DFT results

r2SCAN predicts that MgCdS2 (P3m1) has a V/N of 24.0 Å^3/atom.

HISS predicts that YPt₂Au₃ intermetallic (#44) has a V/N of 18.5 Å^3/atom.

PET-MAD-S 1.6 (machine-learned potential) gives InAl4P3As2 (I-4m2) a V/N of 22.4 Å^3/atom.

MS-B86bl predicts that NbSi₂C₃ (#119) has a V/N of 11.8 Å^3/atom.

r2SCAN+rVV10 gives BaAg₂SiSTe₃ (#8) a V/N of 29.4 Å^3/atom.

PET-OMat-S (machine-learned potential) gives Heusler MgNi₂In (#225) a V/N of 14.7 Å^3/atom.

AM05 gives MgTiGa2 (P4/mmm) a V/N of 15.9 Å^3/atom.

When unstrained Nb3Rh (Pm-3n) is measured, the volume is 16.73 Å³/atom (diffraction). HSE06 predicts that Nb3Rh (Pm-3n) (-1% uniaxial strain along [110]) has a V/N of 16.8 Å^3/atom.

mBEEF predicts that YHf2N3 (P-3m1) (-2% uniaxial strain along [0001]) has a V/N of 12.1 Å^3/atom.

r2SCAN predicts that Ca₂MgPAs (#36) has a V/N of 24.6 Å^3/atom.

revTPSS gives B₃N₂P (#21) a V/N of 7.8 Å^3/atom.

Experiment gives CuInSe2 (I-42d) a volume of 24.30 Å³/atom (293 K, diffraction). PBEsol predicts that chalcopyrite CuInSe2 (I-42d) has a V/N of 24.1 Å^3/atom.

r2SCAN gives ordered RbGaSi₀.₅Ge₀.₅ (#187) (under biaxial strain of +1% in the (0001) plane) a V/N of 30.0 Å^3/atom.

r2SCAN predicts that ordered CsSrP₀.₅As₀.₅ (#99) has a V/N of 40.4 Å^3/atom.

HSE06 gives Fe₅Ga intermetallic (#12) (uniaxially strained by +2.4% along [010]) a V/N of 12.8 Å^3/atom.

r2SCAN+rVV10 predicts that Ba₂RhPd intermetallic (#160) (uniaxially strained by +0.75% along [11̄00]) has a V/N of 36.9 Å^3/atom.